Computed values

Within GGA-PBEsol, GaAl2P2N in I-4m2, no. 119 is found to have a ΔHf of -0.61 eV/atom.
LaB6 in Pm-3m, no. 221 was studied in PET-OMAD-S (machine-learned potential), where its ΔHf equals -0.39 eV/atom. As measured, it has a formation enthalpy of -400.4 kJ/mol (298 K, solution calorimetry in Pt).
Within MACE-MPA-0 (machine-learned potential), Ti2InC in P63/mmc, no. 194 is found to have a ΔHf of -0.71 eV/atom.
hexagonal Li3Sb was studied in BLYP+D3(BJ), where its ΔHf equals -0.80 eV/atom.
Zr2NbCN2 in P-3m1, no. 164 was studied in GGA-PBE (remark: doubtful: it includes the strain energy of another functional's geometry), where its ΔHf equals -1.25 eV/atom.
HfWTiC in P-6m2, no. 187 was studied in optB86b-vdW (remark: doubtful: it includes the strain energy of another functional's geometry), where its ΔHf equals -0.23 eV/atom.
Within PBE+D3(BJ), LiZnGe in P63mc, no. 186 is found to have a ΔHf of -0.22 eV/atom.
Li4I3Cl in Pm-3m, no. 221 was studied in rev-vdW-DF2 (remark: doubtful: it includes the strain energy of another functional's geometry), where its ΔHf equals -1.55 eV/atom.
NiCu2Al in F-43m was studied in MACE-MPA-0 (machine-learned potential), where its ΔHf equals -0.27 eV/atom.
Rb6Te2Se in Immm, no. 71 was studied in DFT-LDA (remark: doubtful: it includes the strain energy of another functional's geometry), where its ΔHf equals -1.04 eV/atom.
Within GGA-PBEsol, perovskite KMgF3 in Pm-3m is found to have a ΔHf of -3.29 eV/atom.
Al4P3As in P-4m2, no. 115 was studied in GGA-PBEsol, where its ΔHf equals -0.53 eV/atom.
TiAgRu2 in I-4m2, no. 119 was studied in PET-OMat-S (machine-learned potential), where its ΔHf equals 0.07 eV/atom.
CsCl-type RuAl was studied in DFT-LDA, where its ΔHf equals -0.65 eV/atom. Measurements on it find a formation enthalpy of -109 kJ/mol (calorimetry).
Within r²SCAN, B2 RhAl in Pm-3m is found to have a ΔHf of -1.17 eV/atom. Measurements on RhAl (Pm-3m) find a formation enthalpy of -212.7 kJ/mol (powder, direct synthesis calorimetry).
PtCd in P4/mmm was studied in SevenNet-l3i5 (machine-learned potential), where its ΔHf equals -0.33 eV/atom.